{"formula": "TiWNiCu", "sg": "Pm", "xc": "LDA", "near-Fermi-level density of states (DOS, window half-width ≈ 0.2 eV) [states/eV per atom]": 0.699}
{"formula": "La2Lu2SiGeO", "sg": "Cmmm", "xc": "r²SCAN", "cell volume per atom [Å3/atom]": 23}
{"formula": "monoclinic intermetallic Au5In", "sg": "P2/m, no. 10", "xc": "WC", "ΔE_f [eV/atom]": -0.1}
{"formula": "orthorhombic scandium zirconium niobium carbide (ScZr2NbC4)", "sg": "Imma, no. 74", "xc": "HSE06", "near-Fermi-level density of states (DOS, window half-width ≈ 0.4 eV) [states/eV per atom]": 0.132}
{"formula": "monoclinic tantalum manganese selenide (TaMnSe5)", "sg": "P2_1/m, no. 11", "case": "+1.5% uniaxial strain along [010]", "xc": "LDA", "remark": "not the ground state", "near-Fermi-level density of states (DOS, window half-width ≈ 0.4 eV) [states/eV per atom]": 0.399, "spin polarisation in the vicinity of the Fermi level [%]": 28.65, "maximum spin magnetic moment on a single atom [μ_B]": 3.470}
{"formula": "C3H5N3O4", "sg": "Cc", "xc": "rVV10", "remark": "without LO-TO splitting", "top zone-centre optical mode [cm⁻¹]": 3246, "experimental value": "highest zone-centre phonon 3142 cm⁻¹ (infrared)"}
{"formula": "orthorhombic zinc metagermanate", "sg": "Amm2, no. 38", "xc": "PBEsol", "ΔE_f [eV/atom]": -1.6}
{"formula": "rhombohedral intermetallic Hf4Ru2NiGa", "sg": "R-3m, no. 166", "xc": "SevenNet-0 (machine-learned potential)", "cell volume per atom [Å3/atom]": 17}
{"formula": "FeMn3Pd3", "sg": "Cm", "xc": "PBEsol", "remark": "not the ground state", "net magnetic moment μ [μ_B/atom]": 2.1}
{"formula": "Zn2Hf2GeO8", "sg": "C2/m", "xc": "r²SCAN", "remark": "doubtful", "directional harmonic mean hole mass ⟨1/m_h*⟩⁻¹ [m₀]": 2.462}
{"formula": "cubic scandium lead telluride (Sc4PbTe3)", "sg": "Pm-3m, no. 221", "xc": "LDA", "near-Fermi-level density of states (DOS, window half-width ≈ 0.2 eV) [states/eV per atom]": 0.475}
{"formula": "rhombohedral Rh4P4Se3S", "sg": "R3, no. 146", "xc": "HSE06", "unit-cell edge length a [Å]": 8.108, "lattice parameter c [Å]": 9.997, "mass density [g/cm^3]": 7.042, "average nearest-neighbor distance [Å]": 2.280}
{"formula": "triclinic intermetallic Co2NiPd2Al5", "sg": "P-1, no. 2", "xc": "MACE-MPA-0 (machine-learned potential)", "ΔE_f [eV/atom]": -0.7}
{"formula": "monoclinic lithium lanthanum ruthenium oxide (LiLa2RuO6)", "sg": "C2/m, no. 12", "case": "-3.6% biaxial strain in the (001) plane", "xc": "optB88-vdW", "remark": "doubtful: the gap is so narrow that the bands may be crossed or inverted", "calculated VBM–CBM gap [eV]": 0.1}
{"formula": "CuIn3As2Se2", "sg": "P-4m2", "xc": "PBEsol", "unit-cell edge length a [Å]": 4.229, "lattice parameter c [Å]": 11.71, "mass density [g/cm^3]": 5.675, "average nearest-neighbor distance [Å]": 2.544}
{"formula": "rhombohedral intermetallic MnFeCo4Ga2", "sg": "R3m, no. 160", "case": "R3m order with 50% unlike pairs", "xc": "r²SCAN", "near-Fermi-level density of states (DOS, window half-width ≈ 0.4 eV) [states/eV per atom]": 0.614, "spin polarisation in the vicinity of the Fermi level [%]": -12.60, "maximum spin magnetic moment on a single atom [μ_B]": 3.210, "E_rel (reference: R-3m ordering, 100% unlike pairs) [meV per atom]": 44.93}